Simulation summary

[r2SCAN+D3(BJ)] AlB₇P₈ [Pmm2, no. 25]: volume = 17 Å³/atom
[DFT (PBE)] LiICl₂ [R-3m, no. 166]: volume = 35 Å³/atom
[r2SCAN meta-GGA] TaNb5N6 [R32], at 3 GPa: volume = 11 Å³/atom
[DFT (PBE)] epsilon-FeSi-type nickel monosilicide, (001) plane strained biaxially by +1%: volume = 12 Å³/atom; vs observed: unstrained NiSi (Pnma): volume = 12.09 Å³/atom (diffraction)
[PBE+U] MnZnFe4O8 [F-43m]: volume = 11 Å³/atom
[DFT (PBEsol)] Ru₃Co [P-6m2, no. 187], (0001) plane strained biaxially by -2%: volume = 12 Å³/atom
[MACE-MPA-0+D3(BJ) (machine-learned potential)] antifluorite lithia, (111) plane strained biaxially by -0.8%: volume = 8 Å³/atom; vs observed: unstrained Li2O (Fm-3m): volume = 8.22 Å³/atom (diffraction)
[r2SCAN meta-GGA] Hf₃TiCN₃ [P4mm, no. 99]: volume = 11 Å³/atom